Computed values

[DFT (r2SCAN)] Ca2CmNbO6 (Pc, no. 7): average volume per atom = 13.3 Å³ per atom
[DFT (r2SCAN)] Ru3GaAl2 (Cmmm, no. 65): average volume per atom = 13.3 Å³ per atom
[r²SCAN+rVV10] C15H12O2S (P-1, no. 2): average volume per atom = 9.7 Å³ per atom
[r²SCAN+rVV10] LiBaLaS3 (Pnma, no. 62): average volume per atom = 24.0 Å³ per atom
[DFT (r2SCAN)] LaPd3Sn2 (C2/m): average volume per atom = 21.2 Å³ per atom
[DFT (r2SCAN)] MgPdAu2 (P4/mmm, no. 123): average volume per atom = 16.4 Å³ per atom
[DFT (r2SCAN)] MnNi2Pt3 (Cmmm): average volume per atom = 13.7 Å³ per atom
[DFT (r2SCAN)] Hf2CoPdCu2Al2 (P-4m2, no. 115): average volume per atom = 14.9 Å³ per atom
[r²SCAN+rVV10] Cs2AgI3 (Pnma): average volume per atom = 45.2 Å³ per atom; vs expt.: volume 45.63 Å³/atom (diffraction)
[r²SCAN+rVV10] TlGa3I4 (Cmmm, no. 65): average volume per atom = 36.3 Å³ per atom
[DFT (r2SCAN)] BaSr2Np3N8 (R3m, no. 160): average volume per atom = 17.9 Å³ per atom
[DFT (r2SCAN)] Ac6BiO12 (R-3, no. 148): average volume per atom = 18.2 Å³ per atom